## trigonal Ga2SeS (P-3m1, trigonal), sheet, number of layers: 1
HSE06@PBE results
calculated minimum vertical band gap: 3.233 eV

## Li2Se (Immm), neutral Cu interstitial, under +0.5% of biaxial strain in the (110) plane, 24-atom cell
DFT (PBE) results
largest displacement magnitude among host-lattice atoms: 0.028 Å

## monoclinic Cd2Hg3ZnTe6 (Cm, monoclinic)
DFT-LDA results
lowest zone-centre optic mode frequency (negative when imaginary): 23.20 1/cm

## rhombohedral CoAg (R-3m, rhombohedral), (11-20) surface, thickness t = 4.1 Å
WC results
total magnetic moment per atom: 0.94 μB per atom

## monoclinic BiSbS3 (Cm, monoclinic), sheet, number of layers: 1
r²SCAN+D3(BJ) results
reciprocal of the direction-averaged inverse hole effective mass: 1.411 m_e

## Hf2Pt2SeS7, sheet
PW91 results
remark: doubtful: it includes the strain energy of another functional's geometry
mixing energy relative to isostructural HfPtSe4 and HfPtS4 sheets: -12.36 meV per atom

## orthorhombic Fe2Co3ZnO8 (Imm2, orthorhombic)
MACE-MPA-0 (machine-learned potential) results
isotropic shear modulus μ (Hill approximation): 59.07 GPa
Young's modulus E in the Hill approximation: 154.0 GPa
highest zone-center phonon frequency of the computed cell: 559.6 1/cm
formation energy referenced to the F-43m phases of Fe5ZnO8 and Co5ZnO8: -5.184 meV per atom
polycrystalline Poisson's ratio ν (Hill average): 0.303
speed of sound (longitudinal, polycrystalline): 6.270 km s⁻¹

## trigonal Pb3SSeTe (P3m1, trigonal), (11-20) surface, thickness t = 4.4 Å
DFT (PBE) results
surface formation energy: 0.17 J/m²

## bcc Ta, (111) surface, thickness t = 10.5 Å
EAM (force field) results
surface formation energy: 2.53 J/m²
experiment: Ta (Im-3m): mean surface energy 2.5 J/m² (solid-vapor, at the melting point)

## cubic Co (Fm-3m, cubic)
EAM (force field) results
isotropic shear modulus μ (Hill approximation): 83.96 GPa
Young's modulus E in the Hill approximation: 220.5 GPa
C11: 273.0 GPa
C12: 158.9 GPa
C44: 108.8 GPa
polycrystalline Poisson's ratio ν (Hill average): 0.313
experiment: Young's modulus 199.7 GPa (β (fcc), 298 K), C11 225 GPa (298 K), C12 160 GPa (298 K), C44 92 GPa (298 K), Poisson's ratio 0.337 (β (fcc), 298 K); Co (P63/mmc): shear modulus 76.5 GPa

## HfTiO4 (I-4m2), (100) surface, 3.9 Å film
DFT-LDA results
EA: 3.78 eV

## monoclinic SnSi5C6 (C2, monoclinic), neutral point defect C_i, pure-element reservoirs, 36-atom supercell
DFT (PBEsol) results
remark: doubtful
formation energy E_f: 5.72 eV